Simulation summary

| formula | symmetry | system | measured | functional | remark | result |
|---|---|---|---|---|---|---|
| calcium ferrite-type CaAl2O4 | Pnma | - | CaAl2O4 (P21/c): volume = 12.76 Å³/atom (diffraction) | r²SCAN+rVV10 | - | mean atomic volume 9 Å³ per atom |
| SrCa2Ti2O7 | I4/mmm | - | - | the RPA on formation and cohesion (on r²SCAN's orbitals) | from hcp Ti | energy of formation from the elements within the RPA -3.343 eV/atom |
| Al<sub>3</sub>TcTh<sub>2</sub> | P6<sub>3</sub>/mmc, hexagonal | (20-21) slab | - | r2SCAN | - | surface energy 1.5 J m-2 |
| Cd8Te7S | F-43m | temperature: 300 | - | Boltzmann equation in the hybrid HSE06 | - | orientationally averaged κ<sub>ph</sub> at T = 300 K from the BTE with HSE06 force constants 4.48 W m-1 K-1; lattice thermal conductivity along the least conductive direction at 300 K (BTE, HSE06) 4.48 W m-1 K-1; ratio of κ<sub>L</sub> along the most conductive direction to that along the least conductive at 300 K (Boltzmann transport, HSE06) 1.00; average phonon broadening relative to mode frequency at 300 K from the BTE with the HSE06 hybrid functional 2.10 % |
| SrCaCuP<sub>2</sub>O<sub>8</sub> | Cm, monoclinic | - | - | r²SCAN+U | - | net spin moment 0.0 μB per atom |
| KLiZrS3 | Cmcm | - | - | HSE06 | - | calculated E<sub>g</sub>^dir 2.48 eV; ρ<sub>calc</sub> 2.92 g cm⁻³; energy relative to competing phases 6 meV per atom |
| GdCo2B6 | Immm | (121) surface | - | r2SCAN | - | workfunction 4.4 eV |
| Sc3TaN4 | Cmmm | - | - | r²SCAN+DMFT at 600 K | - | DMFT magnetic-ion character of the band-edge states (lesser of the two edge values, 0 if there is no gap or a broad band defines it) 0.00 % |
| Ni<sub>2</sub>La<sub>2</sub>Ge | Immm, orthorhombic | - | - | r2SCAN | - | exothermicity of the N<sub>2</sub> uptake reaction 5.16 eV per molecule; N<sub>2</sub> mass uptake (step 1) 0.7 % |
| Cr<sub>3</sub>Te<sub>4</sub> | C2/m, monoclinic | - | ordered moment = 2.68 μB (monoclinic, single crystal, for Cr, 3 K, field-dependent magnetization M(H)), saturation moment per atom = 0.986 μB (monoclinic) | r2SCAN | - | maximum local magnetic moment 3.57 μB; μ<sub>0M</sub> 0.66 T; magnitude of the spin polarization at the Fermi level 99 %; ferromagnetic stabilization energy relative to the lowest competing magnetic order 30 meV per magnetic atom |
| CuPN2 | I-42d | (112) surface | - | r²SCAN+rVV10 | may be polar | surface energy 1.9 J m-2 |
| thortveitite-type Ca<sub>2</sub>As<sub>2</sub>O<sub>7</sub> | - | - | - | HSE06 | - | calculated band-gap energy 5.7 eV |
| ZnLiP | F-43m, cubic | (110) slab | - | r2SCAN | - | surface energy 0.4 J m-2 |
| arsenopyrite-type RuSbTe | - | - | band gap = 0.5 eV | G0W0 with spin-orbit coupling | - | calculated band-gap energy 0.9 eV |
| Ti<sub>2</sub>Zr<sub>2</sub>C<sub>3</sub> | C2/m, monoclinic | (201) slab | - | r2SCAN | - | workfunction 3.4 eV |
| AlMgBO<sub>4</sub> | Pnma, orthorhombic | - | density = 3.48 g/cm³ (sinhalite, single crystal, natural gem, some iron) | derived from the RPA on the volume (on r²SCAN's orbitals) | - | RPA mass density 3.445 g cm⁻³ |
| Heusler FeCo<sub>2</sub>Si | - | - | - | r²SCAN+DMFT at 600 K with a fixed double counting | - | DMFT magnetic-ion character of the band-edge states (lesser of the two edge values, 0 if there is no gap or a broad band defines it) 0.00 %; average long-lived magnetic moment of the Fe atoms from DMFT 2.47 μB |
| C<sub>4</sub>N<sub>4</sub>Te | P2<sub>1</sub>2<sub>1</sub>2<sub>1</sub>, orthorhombic | - | - | HSE06 | - | calculated E<sub>g</sub>^dir 2.25 eV |
| BaGe<sub>6</sub>N<sub>8</sub> | Imm2, orthorhombic | - | - | r2SCAN | - | modulus of elasticity in shear 79 GPa; Young's modulus (Y) 197 GPa |
| MnMgTe<sub>2</sub> | I-42d, tetragonal | (110) slab | - | r2SCAN | - | surface energy 0.4 J m-2 |
| Li<sub>2</sub>Te | P6<sub>3</sub>/mmc, hexagonal | - | Li2Te (Fm-3m): formation enthalpy = -85 kcal/mol, or -1.23 eV/atom (298 K) | r2SCAN | - | enthalpy of formation -1.1 eV/atom |
| PbTi<sub>2</sub>C MAX phase | - | - | - | r2SCAN | - | compression modulus 129 GPa |
| Fe<sub>2</sub>Ba<sub>3</sub>O<sub>6</sub> | Cmce, orthorhombic | - | - | r²SCAN+U | - | maximum local magnetic moment 3.55 μB; μ<sub>0M</sub> 0.00 T; ferromagnetic stabilization energy relative to the lowest competing magnetic order -147 meV per magnetic atom |
| rocksalt AgF | Fm-3m, cubic | - | smallest direct gap = 4.63 eV (single crystal, direct transition at zone centre) | HSE06 | - | calculated E<sub>g</sub>^dir 3.05 eV |
| tetragonal SiS<sub>2</sub> | I-42d, tetragonal | - | - | r2SCAN | - | compression modulus 30 GPa |
| NiMn<sub>2</sub>NbAs<sub>2</sub> | Pmc2<sub>1</sub>, orthorhombic | - | - | r2SCAN | - | modulus of elasticity in shear 47 GPa; Young's modulus (Y) 127 GPa |
| ZrLiGe | P4/nmm, tetragonal | - | - | r2SCAN | - | net spin moment 0.0 μB per atom |
| cubic Laves phase Co<sub>2</sub>Hf | - | (211) slab | - | r2SCAN | - | workfunction 4.1 eV |
| BaRbI<sub>3</sub> | R-3, rhombohedral | (10-14) slab | - | r2SCAN | - | surface energy 0.1 J m-2 |
| antifluorite K2O | Fm-3m | - | volume = 22.22 Å³/atom (diffraction) | r2SCAN | - | mean atomic volume 21 Å³ per atom |
| Tl<sub>2</sub>S | P-3m1, trigonal | - | Tl2S (anti-CdI2 type): formation enthalpy = -97 kJ/mol | r2SCAN | - | enthalpy of formation -0.4 eV/atom |
| Zn<sub>2</sub>MgTe<sub>3</sub> | Cc, monoclinic | (13-3) slab | - | r2SCAN | - | surface energy 0.3 J m-2 |